{"formula": "CaCrMnP2", "sg": "I-4m2", "case": "+3% biaxial strain in the (100) plane", "xc": "r2SCAN meta-GGA", "net magnetization [Bohr magnetons per atom]": 0.90}
{"formula": "tetragonal gadolinium vanadate (GdVO₄)", "sg": "P4/nbm", "xc": "optB86b-vdW+U", "net magnetization [Bohr magnetons per atom]": 1.17}
{"formula": "monoclinic Ni₅Co₃", "sg": "P2/m", "xc": "PBEsol+SOC", "net magnetization [Bohr magnetons per atom]": 1.02}
{"formula": "rhombohedral PtNiBr₆", "sg": "R3̄", "xc": "SOGGA", "remark": "not the ground state", "net magnetization [Bohr magnetons per atom]": 0.25}
{"formula": "rhombohedral nickel stannate (NiSnO₃)", "sg": "R3c", "xc": "DFT-LDA", "remark": "not the ground state", "net magnetization [Bohr magnetons per atom]": 0.40}
{"formula": "trigonal TiLiTe₂", "sg": "P3̄m1", "xc": "r2SCAN meta-GGA", "net magnetization [Bohr magnetons per atom]": 0.25}
{"formula": "BaMoF6", "sg": "R-3m", "xc": "DFT (PBEsol)", "net magnetization [Bohr magnetons per atom]": 0.25}
{"formula": "trigonal vanadium ditelluride (VTe₂)", "sg": "P3̄m1", "xc": "rVV10", "net magnetization [Bohr magnetons per atom]": 0.40}
{"formula": "Ni5Sn", "sg": "Cmmm", "xc": "r2SCAN+SOC", "net magnetization [Bohr magnetons per atom]": 0.32}
{"formula": "trigonal Al₂Fe₇", "sg": "P3̄m1", "case": "(0001) in-plane biaxial strain of +2.4%", "xc": "r2SCAN meta-GGA", "net magnetization [Bohr magnetons per atom]": 1.96}
{"formula": "χ-Co₃W", "case": "(101̄0) in-plane biaxial strain of +3%", "xc": "r2SCAN meta-GGA", "net magnetization [Bohr magnetons per atom]": 0.50}
{"formula": "monoclinic FeRbSe₂", "sg": "C2/c", "case": "(010) in-plane biaxial strain of +1.6%", "xc": "HSE12s", "net magnetization [Bohr magnetons per atom]": 0.00}
{"formula": "tetragonal Zn₂Pd₃Ti", "sg": "P4/mmm", "xc": "r2SCAN meta-GGA", "net magnetization [Bohr magnetons per atom]": 0.13}
{"formula": "hexagonal ErHBr₂", "sg": "P6₃/mmc", "xc": "LDA+U", "net magnetization [Bohr magnetons per atom]": 0.75}
{"formula": "monoclinic GaMoO₃", "sg": "P2₁/m", "xc": "rVV10", "remark": "not the ground state", "net magnetization [Bohr magnetons per atom]": 0.60}
{"formula": "orthorhombic manganese monoxide (MnO)", "sg": "Cmc2₁", "case": "(001) in-plane biaxial strain of -2%", "xc": "TASK", "net magnetization [Bohr magnetons per atom]": 0.00}
{"formula": "cubic Mn₇Pd", "sg": "Fm3̄m", "xc": "MVS", "remark": "doubtful: the cells may be in different spin or electronic states, so their differences needn't come from the stated change", "net magnetization [Bohr magnetons per atom]": 2.05}
{"formula": "monoclinic FeMn₂CrTi₂", "sg": "C2/m", "xc": "PBEsol+SOC", "remark": "doubtful", "net magnetization [Bohr magnetons per atom]": 0.45}
{"formula": "M'-type gadolinium tantalate", "xc": "PBEsol+SOC", "net magnetization [Bohr magnetons per atom]": 1.16, "experiment": "GdTaO4 (C2/c): saturation moment per atom 1.147 μB (powder, saturating magnetisation at 2 K and 9 T)"}
{"formula": "hexagonal SnMn", "sg": "P6/mmm", "xc": "r2SCAN meta-GGA", "net magnetization [Bohr magnetons per atom]": 1.25}
{"formula": "monoclinic VCa₅O₆", "sg": "C2/m", "case": "uniaxial strain ε = +2% along [010]", "xc": "HSE06 hybrid DFT", "remark": "not the ground state", "net magnetization [Bohr magnetons per atom]": 0.25}
{"formula": "AcCuF6", "sg": "C2/m", "case": "at 5 GPa", "xc": "r2SCAN meta-GGA", "net magnetization [Bohr magnetons per atom]": 0.00}
{"formula": "tetragonal Cu₂TiY", "sg": "P4/mmm", "case": "in the YTiRu₂ lattice", "xc": "HSE06 hybrid DFT", "net magnetization [Bohr magnetons per atom]": 0.32}
{"formula": "TiVS2Te2", "sg": "P-6m2", "xc": "r2SCAN+rVV10", "net magnetization [Bohr magnetons per atom]": 0.20}